Computed values

Experimentally, unstrained CaTiO3 (orthorhombic perovskite, Pnma) has a smallest direct gap of 3.5 eV (Gamma-Gamma, approximate). Calculations on CaTiO3 in P4mm (on the lattice of PbTiO3) with HSE06 hybrid DFT yield a calculated smallest valence-to-conduction band gap at the same k-point of 4.475 eV. Calculations on Zr<sub>2</sub>HfTiO<sub>8</sub> in P1, #1 (+1% biaxial strain in the (100) plane) with GW (G0W0@PBEsol) yield a calculated smallest valence-to-conduction band gap at the same k-point of 4.816 eV. Calculations on ordered Sr<sub>0.5</sub>Ca<sub>0.5</sub>F<sub>2</sub> in P4/mmm, #123 with HSE06@PBE yield a calculated smallest valence-to-conduction band gap at the same k-point of 8.902 eV. Calculations on TaSbO<sub>5</sub> in P2/m, #10 with DFT (PBEsol) yield a calculated smallest valence-to-conduction band gap at the same k-point of 1.513 eV. With HSE03, we obtain for Pb<sub>2</sub>SnTiO<sub>6</sub> in P2<sub>1</sub>/c, #14 a calculated smallest valence-to-conduction band gap at the same k-point of 2.465 eV. With DFT-LDA, we obtain for ordered Sn<sub>0.2</sub>Si<sub>0.8</sub>C in I-4, #82 a calculated smallest valence-to-conduction band gap at the same k-point of 2.120 eV. With GW (G0W0@PBE), we obtain for ZrPtGe in F-43m, #216 a calculated smallest valence-to-conduction band gap at the same k-point of 2.358 eV. In experiments on WSSe (alloy, P63/mmc), the optical gap is 1.77 eV (1 layer, micro-photoluminescence peak). With HSE06@PBE, we obtain for 2H-WSSe in P63mc a calculated smallest valence-to-conduction band gap at the same k-point of 2.282 eV.